Calculated properties

When InSb2S4I in C2/m, monoclinic is calculated with HSE06+D3, the volume is 24.6 Å³/atom.
When LiLa2MoO6 in P21/c is calculated with r2SCANh, the volume is 12.5 Å³/atom. Experimentally, it has a volume of 12.54 Å³/atom (295 K, diffraction).
When NaNb2Te4 in P3m1, trigonal is calculated with optB86b-vdW, the volume is 27.0 Å³/atom.
When YBO2Se in Cmc21, orthorhombic is calculated with HSE06 hybrid DFT, the volume is 19.5 Å³/atom.